Calculated properties

According to DFT-PBEsol, Ag3Co3S5Se (Cm, No. 8) has a compression modulus of 104 GPa.
According to HSE03, CdMgPd3Si (R3m, No. 160) has an average volume per atom of 16 A^3/atom.
At the PET-OMat-S (machine-learned potential) level, CaGa2Li2Sc (P-3m1, No. 164) (+4.5% (0001) biaxial strain) shows an average volume per atom of 22 A^3/atom.
At the EAM (force field) level, CuMg2Pt5 (I4/mmm, No. 139) shows a polycrystalline shear modulus in the Voigt-Reuss-Hill approximation of 55.96 GPa, an isotropic Young's modulus in the Voigt–Reuss–Hill (VRH) scheme of 153.4 GPa, an elastic constant C11 of 325.2 GPa, an elastic constant C12 of 136.3 GPa, an elastic constant C13 of 173.5 GPa and an elastic constant C33 of 204.6 GPa.
At the DFT-PBEsol level, BaCaGa (P4/nmm, No. 129) (remark: doubtful) shows a room-temperature resistivity of 37 μΩ cm.
At the DFT-r2SCAN level, tetragonal perovskite BaO3Pb (+2% (100) biaxial strain) shows an average volume per atom of 16 A^3/atom. In experiments on unstrained BaO3Pb (C2/m), the volume is 15.47 Å³/atom (diffraction).
At the rSCAN level, LiPS (P2_1/m, No. 11) (remark: doubtful: it includes the strain energy of another functional's geometry) shows a ΔHf of -0.7 eV/atom.
At the DFT-r2SCAN level, BaRaSe2 (Pmmm) (3 + 3 superlattice) shows a ΔHf of -2.3 eV/atom.